DFT results

* (110) tetragonal silver antimonide Ag<sub>8</sub>Sb surface (I4/mmm), 12.3 Å slab: HSEsol calculated band-gap energy 0.00 eV
* (100) orthorhombic Ru-Cu-Al compound Ru<sub>2</sub>CuAl<sub>3</sub> surface (Pmma), 10.4 Å slab: DFT-LDA calculated band-gap energy 0.00 eV
* (100) monoclinic La-Cu-Zn compound La<sub>3</sub>Cu<sub>2</sub>Zn<sub>7</sub> surface (C2/m), 8.8 Å slab: HSE12s calculated band-gap energy 0.00 eV
* (100) tetragonal La<sub>3</sub>Ni<sub>2</sub>N<sub>3</sub>P<sub>2</sub> surface (I4/mmm), 3.8 Å slab: vdW-DF3-opt2 calculated band-gap energy 0.00 eV
* V-Ru compound V<sub>2</sub>Ru, film with its surfaces parallel to the (0001) planes, parent-cubic {111} orientation, thickness of about 13 Å, with replacement of the outermost vanadium by niobium: HSE06 hybrid DFT calculated band-gap energy 0.00 eV
* (110) cubic Hf-Ru-Fe-Ga compound HfRuFeGa surface (F-43m), 8.6 Å slab: HISS calculated band-gap energy 0.00 eV
* Ba-Pt-Zn compound BaPt<sub>2</sub>Zn<sub>4</sub>, film with its surfaces parallel to the (100) planes, ~8 Å thick, indexed on the ordered crystal's axes, outermost Zn replaced by Mg: HSEsol calculated band-gap energy 0.00 eV
* Ta5Mo4 (I4/mmm): HSE06 hybrid DFT calculated band-gap energy 0.00 eV
* trigonal cadmium mercury telluride CdHg<sub>5</sub>Te<sub>6</sub> (P31m): revTPSS calculated band-gap energy 0.00 eV
* (10-10) hexagonal scandium nickel aluminum silicide Sc<sub>3</sub>NiAl<sub>3</sub>Si<sub>2</sub> surface (P-62m), 22.7 Å slab: HSE06 hybrid DFT calculated band-gap energy 0.00 eV
* monoclinic Bi<sub>2</sub>OS<sub>2</sub> (C2/m): vdW-DF3-opt1 calculated band-gap energy 1.32 eV; vs expt.: Bi2OS2 (tetragonal layered, CeOBiS2 type, P4/nmm): band gap = 0.99 eV (powder, diffuse reflectance)
* monoclinic iron cobalt germanide FeCo<sub>4</sub>Ge (C2/m): HISS calculated band-gap energy 0.00 eV
* (110) tetragonal Hf<sub>2</sub>NbCN<sub>2</sub> surface (I4mm), 9.0 Å slab: rMS-RPBEl calculated band-gap energy 0.00 eV
* V11Ru (Immm): DFT (PBEsol) calculated band-gap energy 0.00 eV
* (110) tetragonal La-Y-In compound La<sub>4</sub>YIn<sub>5</sub> surface (P4/mmm), 5.4 Å slab: HSE06 hybrid DFT calculated band-gap energy 0.00 eV
* Mg-Mn-Ga compound Mg<sub>6</sub>MnGa<sub>2</sub>, film with its surfaces parallel to the (10-10) planes, ~14 Å thick, indexed on the ordered crystal's axes, outermost Ga replaced by Sn: HSE06 hybrid DFT calculated band-gap energy 0.00 eV
* Co₂CuF₈Sr(010) (No. 65), 7.2 Å thick film: HISS calculated band-gap energy 3.60 eV
* (110) tetragonal Zr-Ag-Zn compound Zr<sub>4</sub>AgZn surface (P4/mmm), 9.2 Å slab: HSE06 hybrid DFT calculated band-gap energy 0.00 eV
* (101) tetragonal V-Mo-Mn compound V<sub>5</sub>MoMn<sub>4</sub> surface (P4/mmm), 11.3 Å slab: HSE06 hybrid DFT calculated band-gap energy 0.00 eV
* Cs4F3Br (Pmmm): HSE06 hybrid DFT calculated band-gap energy 5.73 eV
* (101) tetragonal Mo-Ir-Ni compound Mo<sub>5</sub>Ir<sub>4</sub>Ni surface (P4/mmm), 10.8 Å slab: HISS calculated band-gap energy 0.00 eV
* (010) monoclinic Ta-Nb-Ni-Al compound TaNbNi<sub>2</sub>Al<sub>4</sub> surface (Cm), 5.6 Å slab: BEEF-vdW calculated band-gap energy 0.00 eV
* (100) monoclinic Pd-Cu compound Pd<sub>3</sub>Cu<sub>7</sub> surface (C2/m), 19.3 Å slab: HSE06 hybrid DFT calculated band-gap energy 0.00 eV
* (110) cubic tungsten oxide WO<sub>2</sub> surface (Fm-3m), 13.8 Å slab: r2SCAN meta-GGA calculated band-gap energy 0.00 eV
* Cr-Rh compound CrRh<sub>8</sub>, film with its surfaces parallel to the (100) planes, ~8 Å slab cut parallel to the {110} planes of the cubic parent structure: TM calculated band-gap energy 0.00 eV
* (010) orthorhombic Ta-Ru-Co-Al compound TaRu<sub>3</sub>Co<sub>2</sub>Al<sub>4</sub> surface (Amm2), 4.2 Å slab: HSE06 hybrid DFT calculated band-gap energy 0.00 eV
* orthorhombic titanium tungsten silicide Ti<sub>3</sub>WSi<sub>4</sub> (Pmmm): DFT (PBEsol) calculated band-gap energy 0.00 eV
* tetragonal Mg-Sc-Co compound MgSc<sub>2</sub>Co (P4/mmm): HISS calculated band-gap energy 0.00 eV
* (11-20) rhombohedral magnesium beryllium zinc sulfide MgBe<sub>2</sub>Zn<sub>2</sub>S<sub>5</sub> surface (R3m), 7.3 Å slab: N12-SX calculated band-gap energy 4.29 eV
* (10-10) trigonal Mg-Pd-Cu compound MgPd<sub>3</sub>Cu<sub>2</sub> surface (P-3m1), 3.7 Å slab: r2SCAN+SOC calculated band-gap energy 0.00 eV
* (010) monoclinic Ag<sub>2</sub>CdSiSSe<sub>3</sub> surface (Cm), 8.2 Å slab: DFT (PBEsol) calculated band-gap energy 1.34 eV
* (100) triclinic ScSeS surface (P-1), 11.2 Å slab: r2SCAN meta-GGA calculated band-gap energy 0.96 eV